Calculated properties

ordered Ta0.5Nb0.5O2 in Cmmm, #65
functional: PET-OMat-S (machine-learned potential)
compression modulus: 231 GPa

SrAg2ZrSe4 in Cmm2, #35
functional: PBE
compression modulus: 23 GPa

CoNi3SiGe3 in Pm, #6
functional: MACE-MPA-0 (machine-learned potential)
compression modulus: 143 GPa

CeRhAg2In3 in P-4m2
functional: MACE-MPA-0 (machine-learned potential)
compression modulus: 60 GPa

TiTa2W2Cr in C2/m, #12
functional: SevenNet-l3i5 (machine-learned potential)
compression modulus: 225 GPa

CsCl-type FeCo
functional: PBEsol
compression modulus: 215 GPa
experiment: bulk modulus 188 GPa (300 K)

TaNiSi in F-43m, #216
functional: PBEsol
compression modulus: 203 GPa

ordered W0.5Mo0.5N in P-3m1, #164
functional: PET-OMat-S (machine-learned potential)
compression modulus: 366 GPa

Li3AuBr4 in I4/mmm
functional: PET-MAD-S 1.6 (machine-learned potential)
compression modulus: 33 GPa

Ag2TaSbO6 in R-3, #148
functional: SevenNet-l3i5 (machine-learned potential)
compression modulus: 178 GPa

InGa3Al2P6 in P3m1, #156
functional: MACE-MPA-0 (machine-learned potential)
compression modulus: 82 GPa

B2AlAs3 in Imm2, #44
functional: r2SCAN
compression modulus: 111 GPa